Calculated properties

Q: What does r2SCAN0 give for Mg$_{2}$ZnN$_{2}$ (#139)?
A: The calculated minimum vertical band gap is 2.379 eV.

Task: estimate the MACE-MPA-0 (machine-learned potential) result for SrMoF$_{6}$ (#87) (remark: doubtful; without LO-TO splitting).
Answer: top zone-centre optical mode 587 cm^-1

Task: estimate the PET-MAD-S 1.6 (machine-learned potential) result for ZnSnBi$_{2}$ (#160).
Answer: bulk modulus K 36 GPa

Task: estimate the PBEsol result for BiGaF6 (R-3).
Answer: static relative permittivity 9.6

Task: estimate the DD-PBE0 result for BeZn3O4 (I-42m) (at 2.5 GPa).
Answer: calculated band gap 4.21 eV

Task: estimate the r2SCAN+SOC result for InB$_{3}$P$_{2}$Sb$_{2}$ (#115).
Answer: cell volume per atom 18.0 A^3/atom

Task: estimate the PET-OMAD-S (machine-learned potential) result for CdZnPb$_{2}$Sb$_{4}$ (#82) (remark: without LO-TO splitting).
Answer: top zone-centre optical mode 191 cm^-1

Q: What does PET-OMAD-S (machine-learned potential) give for ZrSnS2Se2 (Imm2)?
A: The cell volume per atom is 24.4 A^3/atom.

Task: estimate the MACE-MPA-0 (machine-learned potential) result for Eu$_{3}$Mg$_{2}$Cu$_{2}$P$_{4}$ (#164).
Answer: lowest zone-centre optic mode frequency (negative when imaginary) 54.08 cm^-1

Task: estimate the r2SCAN result for Na$_{4}$HgSb$_{2}$ (#166).
Answer: reciprocal of the direction-averaged inverse hole effective mass 0.576 m_e

Q: What does PBEsol0+SOC give for SrCaSc2Sb2O2 (Pmm2)?
A: The calculated minimum vertical band gap is 0.800 eV.

Q: What does PBEsol give for full-Heusler MnCo$_{2}$Al (biaxially strained by +2.4% in the (111) plane, cell otherwise fixed)?
A: The density of states within about 0.2 eV of the Fermi energy is 0.589 states/eV per atom, the mean Fermi speed is 1.592 10⁵ m/s, the DOS spin polarization near E$_{F}$ is 73.15 %, the maximum local spin moment is 2.666 μB, the strain energy is 20.21 meV per atom and the average in-plane normal stress (+ tensile, − compressive) is 11.36 GPa.

Q: What does DD-RSH-CAM+SOC give for Sr$_{2}$Ag$_{2}$AsPO$_{8}$ (#38)?
A: The calculated band gap is 5.44 eV.

Task: estimate the HSE03 result for Sc$_{3}$AsS$_{2}$Se$_{4}$ (#8).
Answer: calculated minimum vertical band gap 1.499 eV

Q: What does r2SCAN give for distrontium stannate (#55)?
A: The formation energy per atom is -2.61 eV per atom.

Q: What does PBEsol give for BaCdAsH (#129)?
A: The formation energy per atom is -0.64 eV per atom.

Q: What does r2SCAN give for NbTaCo (#74) (remark: doubtful: a missing or small moment may come from starting with too little spin, or none)?
A: The density of states within about 0.2 eV of the Fermi energy is 1.139 states/eV per atom.

Q: What does r2SCAN give for LaTaN$_{2}$O (#46)?
A: The polycrystalline shear wave velocity is 3.258 km/s and the Debye temperature (elastic) is 457.1 K.

Q: What does PET-OMAD-S (machine-learned potential) give for TiNbVW (#216)?
A: The lowest zone-centre optic mode frequency (negative when imaginary) is 149.5 cm^-1.

Q: What does Tersoff (force field) give for germanium (#63)?
A: The cell volume per atom is 25.0 A^3/atom.
In the lab, Ge (Fd-3m) shows a volume of 22.64 Å³/atom (298 K, diffraction).

Task: estimate the PBEsol result for InAl$_{2}$N$_{3}$ (#9) (remark: without LO-TO splitting).
Answer: top zone-centre optical mode 721 cm^-1

Task: estimate the r2SCAN result for RuPdAl$_{2}$ (#225).
Answer: cell volume per atom 13.5 A^3/atom

Q: What does LDA give for carbon (#227) (shear strain of +3.38% between the [001] and [110] directions) (remark: without LO-TO splitting)?
A: The top zone-centre optical mode is 1367 cm^-1.
As measured, unstrained C (diamond, Fd-3m) has a highest zone-centre phonon of 1332 cm⁻¹ (single crystal, T2g, Raman).

Task: estimate the PBEsol result for CaNi$_{2}$Ga (#166).
Answer: formation energy per atom -0.38 eV per atom